Computed values

Formula	Symmetry	Case	Functional	Remark	Result	lab value
K₃Te₄Tl₄	No. 71	-	r2SCAN	-	modulus of elasticity in shear 5 GPa; modulus of elasticity 13 GPa	-
Cu₃NaO₂	No. 72	-	HSE06	-	calculated direct band gap 2.28 eV; density 5.20 g/cm^3; decomposition energy ΔEd (compound minus competing phases) 34 meV/atom	-
tellurobismuthite (Bi₂Te₃)	-	-	r2SCAN	-	modulus of elasticity in shear 13 GPa; modulus of elasticity 32 GPa	shear modulus 18 GPa (polycrystal, 300 K, resonant ultrasound), Young's modulus 47 GPa (polycrystal, 300 K, resonant ultrasound)
breyite (CaO₃Si)	-	-	HSE06, on the structure from r2SCAN	-	high-frequency dielectric constant (HSE06) 2.72	-
TaMo3Ga2C2	P3m1	-	r2SCAN	-	B0 202 GPa	-
Se₄SiZn₂	No. 121	-	DD-r2SCANH with spin-orbit coupling	-	smallest vertical gap relative to the band gap Eg, both from DD-r2SCANH 0.02 eV	-
CrO₆PtSb	No. 102	-	Boltzmann equation in r2SCAN+U	without scattering by spins	ratio of maximum to minimum directional lattice thermal conductivity at room temperature from the Boltzmann transport equation with r2SCAN+U 1.41; smallest principal value of the lattice thermal conductivity tensor at room temperature from the Boltzmann transport equation with r²SCAN+U 30.52 W/mK; isotropically averaged lattice contribution to the thermal conductivity at room temperature (DFT+U, r2SCAN functional) 34.7 W/mK	-
Al₃As₄Ga	No. 215	-	G₀W₀@r2SCAN (with r2SCAN's spin-orbit coupling added)	-	calculated lowest direct G₀W₀ quasiparticle gap including SOC 2.26 eV; calculated G₀W₀+SOC gap difference Eg(direct) − Eg(fundamental) 0.19 eV	-
ferroelectric Bi₂O₉SrTa₂	-	-	r2SCAN+rVV10	-	formation enthalpy -2.66 eV/atom	-
Ca₂CuN₂	No. 139	-	r2SCAN+rVV10	the magnetic order is undecided	magnetic moment 0.19 Bohr magnetons per atom	-
Ag₃Mn₂O₄S₄Sr₄	No. 72	(013) slab	r2SCAN	-	γ_surf 0.81 J/m2	-
As₂La₂Pd	No. 194	-	r2SCAN	-	magnetic moment 0.00 Bohr magnetons per atom	-